DFT results

r²SCAN+D3 gives CaCuP2O7 in P21/c an atomic volume of 11.6 Å³/atom. Experimentally, CaCuP2O7 (P21/c) has a volume of 11.77 Å³/atom (diffraction). rev-vdW-DF2 gives CdMoO6Te in P-42_1m an atomic volume of 14.2 Å³/atom. Experiment gives it a volume of 14.07 Å³/atom (293 K, diffraction). r²SCAN+D3 predicts that the barium gadolinium copper oxide BaGd2CuO5 in Pnma has an atomic volume of 13.9 Å³/atom. In the lab, BaGd2CuO5 (Pnma) shows a volume of 14.16 Å³/atom (diffraction). vdW-DF3-opt2 gives Li2SO4·H2O in P2_1 an atomic volume of 10.2 Å³/atom. When it is measured, the volume is 10.33 Å³/atom (diffraction). r2SCAN predicts that D03 Fe3Ga in Fm-3m has an atomic volume of 12.1 Å³/atom. Experiment gives Fe3Ga (Pm-3m) a volume of 12.45 Å³/atom (diffraction). LDA gives AsCu4KS4 in P2_1 an atomic volume of 17.9 Å³/atom. In experiments on AsCu4KS4 (P21), the volume is 19.65 Å³/atom (293 K, diffraction). revPBE predicts that Mn5Si3-type Zr5Si3 in P63/mcm has an atomic volume of 19.6 Å³/atom. As measured, Zr5Si3 (P63/mcm) has a volume of 18.71 Å³/atom (diffraction). revPBE gives I4STl6 in P4/mnc (remark: it relaxed far from the starting structure) an atomic volume of 48.4 Å³/atom. In experiments on it, the volume is 36.69 Å³/atom (293 K, diffraction).